DFT results

| Crystal | Symmetry | Case | Functional | Remark | Result | observed |
|---|---|---|---|---|---|---|
| orthorhombic YScN2 | Pmmn | (001) plane strained biaxially by +1.5% | PBEsol | without LO-TO splitting | ω_max(Γ) 568 cm⁻¹ | - |
| rhombohedral In2Ga3AsBi4 | R3m | lattice fixed to that of In2Al3AsBi4 | HSE12s | - | computed E_gap 0.00 eV | - |
| rhombohedral MnPtH6 | R-3 | - | PBEsol | - | formation energy per atom 0.08 eV per atom | - |
| ZnMg3SeTeS2 | Pmm2 | - | r²SCAN+D4 | - | low-frequency dielectric constant 7.5 | - |
| monoclinic Ag2Al | C2/c | lattice fixed to that of Ag2In | HSE06 | - | computed E_gap 0.00 eV | - |
| Nb3Au | Pm-3n | +1.5% biaxial strain in the (111) plane | r2SCAN | - | computed E_gap 0.00 eV | unstrained Nb3Au (Pm-3n): band gap = 0 eV (a metal, no gap) |
| tetragonal NbRh2Al3 | P4/mmm | - | PBEsol | - | cell volume per atom 14.2 Å³ per atom | - |
| orthorhombic CaMg2Se3 | Immm | - | TASK | - | computed E_gap 4.01 eV | - |
| monoclinic NaIn2GaI4 | P2/m | -1.5% [001] uniaxial strain | PBEsol | - | lowest q = 0 optical phonon frequency ν_opt (minus sign if imaginary) 23.18 cm⁻¹ | - |
| Ba2Li3Al | Cm | on the lattice of Ba2Zn3Al | PBEsol | - | isotropically averaged Drude plasma energy 1.708 eV; direction-averaged ρλ 52.67 10⁻¹⁶ Ω m² | - |
| YLuSi2O7 | C2 | - | RS-DDH | - | computed E_gap 7.95 eV | - |
| triclinic KHS | P1 | - | r2SCAN | - | Γ-point frequency of the computational cell's topmost phonon branch 4288 cm⁻¹ | - |
| monoclinic LuScAu2O6 | P2/m | (100) plane strained biaxially by +1.5% | PET-MAD-S 1.6 (machine-learned potential) | - | total energy per atom referenced to zero strain 6.319 meV per atom; average in-plane normal stress (+ tensile, − compressive) 4.903 GPa | - |
| CdBe3Te4 | Pmm2 | - | LDA | - | computed E_gap 1.61 eV | - |
| LaYCu2O2Te2 | P4mm | - | MACE-MPA-0 (machine-learned potential) | - | elastic stiffness c44 17.61 GPa; Poisson's ratio (Voigt–Reuss–Hill average) 0.338 | - |
| β-Y2Si2O7 | C2/m | - | r²SCAN+D3(BJ)-ATM | - | cell volume per atom 13.0 Å³ per atom | volume = 12.91 Å³/atom (100 K, diffraction) |
| tetragonal NbV2In | P4/mmm | - | MACE-MPA-0 (machine-learned potential) | - | Γ-point frequency of the computational cell's topmost phonon branch 221.7 cm⁻¹; enthalpy of mixing ΔH_mix from the P4/mmm end members Nb3In and V3In 3.444 meV per atom | - |
| monoclinic In2GaAlP4 | Pm | -2% [010] uniaxial strain | GLLB-SC | - | computed smallest direct gap 1.797 eV | - |
| orthorhombic Ba2PtO4 | Cmmm | - | evGW0@r²SCAN | - | computed E_gap 2.01 eV | - |
| orthorhombic BaTiO3 | C2221 | - | HSE06 | - | computed smallest direct gap 3.687 eV | BaTiO3 (tetragonal, P4mm): smallest direct gap = 3.13 eV (single crystal, 298 K, from k^2 extrapolation, optical absorption edge) |
| orthorhombic ordered Cd0.25Zn0.75S | Amm2 | (001) plane strained biaxially by -0.8% | r2SCAN | - | unit cell dimension a 3.853 angstrom; b-axis lattice constant 7.741 angstrom; unit-cell edge length c 11.17 angstrom; ρ 4.354 g/cm^3; nearest-neighbor distance averaged over all atoms 2.354 angstrom; minimum first-shell distance around Cd 2.484 angstrom | - |
| 9R-BaRuO3 | R-3m | -3.6% [11-20] uniaxial strain | r2SCAN | - | cell volume per atom 13.5 Å³ per atom | unstrained BaRuO3 (R-3m): volume = 13.78 Å³/atom (diffraction) |
| tetragonal Zr2TiNbGe2 | P-4m2 | - | LAK | - | DOS within ~0.2 eV of E_F 0.519 states/eV per atom | - |
| tetragonal CaZn2Si2 | I4/mmm | - | optB88-vdW | - | computed E_gap 0.00 eV | - |